DFT results

Formula	Symmetry	System	lab value	Theory	Remark	Result
Hg2Be2SeTe3	P3m1	-	-	HSE06	-	calculated smallest direct gap 0.458 eV
Ni7Fe5	Cmmm	-	-	PBEsol+DMFT	-	largest lasting moment of a d shell in the paramagnet 2.372 μB; largest instantaneous moment of a d shell 2.658 μB
ordered CuI0.75Cl0.25	P-43m	-1% biaxial strain parallel to (001)	-	r2SCAN	-	density 5.551 g/cm³; mean distance to the nearest neighbour 2.464 Å; shortest distance from Cl to its first shell of neighbours 2.391 Å; longest distance from Cl to its first shell of neighbours 2.391 Å; strain normal to the (001) plane 1.522 %
TiTa4Hf3Si4	Amm2	-1% biaxial strain parallel to (001)	-	HSE06	-	volume 17 Å³/atom
Al6Ge5	R-3c	-	-	PBEsol	-	volume 20 Å³/atom
CuPt4Ni3	P4/mmm	-	-	PBEsol+SOC	-	density of states within about 0.2 eV of the Fermi level 1.407 states/eV per atom; largest spin moment on one atom 0.612 μB; largest orbital moment on one atom, in size 0.068 μB
SnSc3O2	P63/mmc	[0001], [1-100] shear strain component = +2.25%	-	TM	-	calculated band gap 0.0 eV
Ni2PtPdTi4Si4	Pm	-	-	MACE-MPA-0 (machine-learned potential)	without LO-TO splitting	highest zone-center phonon frequency 352 cm-1
Co8Ru4W2NbTi	I4mm	-	-	SevenNet-l3i5 (machine-learned potential)	without LO-TO splitting	highest zone-center phonon frequency 283 cm-1
Ni5CoFe4Mn2	Pmm2	[010] axis strained uniaxially by -1%	-	HSE06	-	net magnetic moment 2.0 μB/atom
CoPbNaH6	Cm	-	-	r2SCANh	-	calculated band gap 2.5 eV
Hf2GeSiO8	I-4	-	-	PBEsol	doubtful	hole mass (harmonic mean over directions) 1.422 m_e
Pb4Pt4PdNi3	I4mm	+3% biaxial strain parallel to (100)	-	PET-OMat-S (machine-learned potential)	-	energy relative to the unstrained cell 4.609 meV/atom; mean in-plane stress, positive in tension 1.178 GPa
Ta2Se5	Cmmm	-	-	r2SCAN	-	density 6.322 g/cm³; mean distance to the nearest neighbour 2.502 Å; lattice constant a 5.136 Å; lattice constant b 15.55 Å; lattice constant c 4.977 Å; mean distance from the Se site to its first shell of neighbours 2.541 Å
TiMgF6	Fm-3m	-	-	LDA+U	doubtful	mean electron effective mass 2.14 m_e
Zr2ZnAl	P4/mmm	-	-	PBEsol	-	lattice constant a 3.015 Å; lattice constant c 8.039 Å; density 6.245 g/cm³; mean distance to the nearest neighbour 2.918 Å
Ga3Pd2RhY3	P-62m	using the Sc3RhPd2Ga3 cell parameters	-	r2SCAN	-	mean distance to the nearest neighbour 2.671 Å; mean distance from the Y site to its 13 nearest neighbours 2.970 Å
CrZn2O4	C2/c	-	-	r2SCAN	-	hole mass (harmonic mean over directions) 2.191 m_e; largest spin moment on one atom 1.867 μB
Al3AgEu	I4mm	-	-	PBEsol+U	-	volume 21 Å³/atom
Bi2SnHf6	P-62m	[0001] axis strained uniaxially by -1.5%	-	HISS	-	calculated band gap 0.0 eV
ordered PbS0.625Se0.375	C2/m	38% unlike-species pairs, C2/m ordering	-	PBEsol	-	volume 27 Å³/atom
MgMnNb6	Pm-3	-	-	PET-OMat-S (machine-learned potential)	-	volume 18 Å³/atom
GeS2	P42/nmc	-	-	MACE-MPA-0+D3(BJ) (machine-learned potential)	-	elastic constant C44 2.01 GPa; Poisson's ratio (Hill average) 0.272
CuZrGe	I4/mmm	-	-	WC	doubtful: it includes the strain energy of another functional's geometry	formation energy -0.7 eV/atom
4H-Ge	P63/mmc	+3% uniaxial strain along [0001]	unstrained Ge (Fd-3m): volume = 22.64 Å³/atom (298 K, diffraction)	Tersoff (force field)	-	volume 23 Å³/atom
Ni2PtRu3	P3m1	-	-	SevenNet-l3i5 (machine-learned potential)	-	bulk modulus 243 GPa
SnNi5	C2/m	moments aligned ferromagnetically	-	r2SCAN	-	net magnetic moment 0.3 μB/atom
MgLa2ZrO6	R-3	+0.5% biaxial strain in the (0001) plane	-	HSE06	-	volume 13 Å³/atom
InSnSbTe4	-	nanosheet	-	HSEsol	-	calculated band gap 0.6 eV
C7H8O2Te	P-1	+1.5% uniaxial strain along [010]	-	HSEsol	-	calculated band gap 3.0 eV
L12 Rh3V	-	-	a = 3.795 Å (L1_2)	r2SCAN	-	lattice constant a 3.779 Å; density 11.07 g/cm³; mean distance to the nearest neighbour 2.672 Å; shortest distance from V to its first shell of neighbours 2.672 Å; longest distance from V to its first shell of neighbours 2.672 Å
Ba4YSbSe8	Cmmm	-	-	r2SCAN	-	volume 33 Å³/atom